DFT results

Crystal, Space group, Case, Method, V/N [Å³/atom], lab value
3R-WS2, R3m, +0.5% uniaxial strain along [11-20], rev-vdW-DF2, 18.0, unstrained WS2 (R3m): volume 17.74 Å³/atom (diffraction)